C6H6S6 in P2_1/c, #14 | HSE06+BSE | ground-state direct-exciton binding energy: 1.065 eV | lowest bright exciton energy: 2.350 eV
Ti3Sc2N4 in P-3m1, #164, -1% biaxial strain in the (0001) plane | r²SCAN | ε_zz (z normal to the (0001) plane): 0.473 %
NiTi3Ge2Si2 in Pmm2, #25 | GGA-PBEsol | V/N: 14 Å³/atom
Al2Ti2O7 in C2/c, at 3 GPa | TPSS (remark: doubtful) | hole eff. mass (directional harmonic avg.): 2.967 m_e
CoCu2O3 in Pmmn, #59 | HSE (remark: doubtful) | largest local magnetic moment (spin contribution): 2.694 μB
AlTaSi in P2_1/m, #11, +0.75% biaxial strain in the (010) plane | CHGNet 0.3.0 (machine-learned potential) | V/N: 16 Å³/atom
Mg5Hg2S4Se3 in R3m, #160, +3% biaxial strain in the (11-20) plane | HSE | V/N: 26 Å³/atom
Au8Ag3 in C2/m | EAM (force field) | bulk modulus: 154 GPa
GaSeF in P6_3mc, #186 | PET-MAD-S 1.6 (machine-learned potential) | ΔE_f: -1.3 eV per atom
Hf3RuRh2 in P4/mmm | HSE | computed band gap E_g: 0.0 eV
ZrHfSeO5 in Pm, #6 | optPBE-vdW | V/N: 14 Å³/atom
Al3NiLa3Ge2 in P-62m, #189 | GGA-PBEsol | ΔE_f: -0.7 eV per atom
NiTi3Te6 in R-3, #148 | PET-OMat-S (machine-learned potential) | minimum optical phonon frequency ω_min at the Γ point (imaginary modes negative): 73.44 cm^-1
WMoO6 in P4mm, #99, -3% biaxial strain in the (001) plane | vdW-DF | elastic strain energy: 20.28 meV/atom | average in-plane stress (tensile positive): -6.753 GPa
BaPbHgO2Cl2 in Cm, on the lattice of BaPbHgO2Br2 | GGA-PBEsol | transverse sound velocity v_t of the polycrystalline aggregate: 1.243 km/s | θ_D^el: 142.4 K
CuPtW2Mo3Ti in Pm, #6 | r²SCAN | DOS near E_F (about ±0.2 eV): 0.968 states/eV per atom
PbMnC2O6 in R-3m | optB88-vdW | largest local magnetic moment (spin contribution): 4.483 μB
NbMnPtAl in F-43m | RPA@PBEsol (remark: doubtful: it includes the strain energy of another functional's geometry) | ΔE_f: -0.4 eV per atom
Ag2ZrCl6 in R-3 | rev-vdW-DF2 (remark: doubtful) | hole eff. mass (directional harmonic avg.): 2.013 m_e
Au5Mo in Cmmm, #65 | BEEF-vdW (remark: not the ground state) | V/N: 18 Å³/atom
In3Rh2 in P-3m1, #164 | MACE-MPA-0 (machine-learned potential) (remark: without LO-TO splitting) | top zone-centre optical mode: 175 cm^-1
NbTaCr2C4 in Imma, #74, Imma order with 62% unlike pairs | HISS (remark: not the ground state) | magnetic moment: 0.7 Bohr magnetons per atom
YNaK2Cl6 in R-3, #148, +3% biaxial strain in the (0001) plane | LC-ωPBE | computed smallest valence-to-conduction band gap at the same k-point: 11.86 eV | median energy of optical transitions: 16.88 eV
Cd3Sn2Se4Te in Imm2, #44 | HSE | V/N: 34 Å³/atom
HfWCN in P3m1 | r²SCAN+rVV10 | DOS near E_F (about ±0.2 eV): 0.305 states/eV per atom
ScHSSe in Cmc2_1, #36, +3% biaxial strain in the (010) plane | DFT-LDA | average electron effective mass: 1.01 m_e
Zr6GeSb in Pm-3, #200 | OFR2 | ΔE_f: -0.4 eV per atom
AuLiRb2H6 in I4/mmm, #139 | r²SCAN | ΔE_f: -0.2 eV per atom
Mn3Ge in Pm-3m, #221 | PET-OMat-S (machine-learned potential) | VRH shear modulus G: 69.46 GPa | Hill-averaged Young's modulus: 182.7 GPa | elastic constant C11: 205.3 GPa | elastic constant C12: 144.3 GPa | elastic constant C44: 119.3 GPa | Poisson's ratio (Voigt–Reuss–Hill average): 0.315
AgNiSc2 in P4/mmm, #123 | SevenNet-0 (machine-learned potential) | minimum optical phonon frequency ω_min at the Γ point (imaginary modes negative): 85.09 cm^-1
Sc2MnCo3 in Cmmm | PET-OMat-S (machine-learned potential) | V/N: 14 Å³/atom
Cu3AsS4 in P-43m, #215, +2% biaxial strain in the (111) plane | GGA-PBEsol | V/N: 18 Å³/atom [experiment: unstrained Cu3AsS4 (Pmn21): volume 18.46 Å³/atom (diffraction)]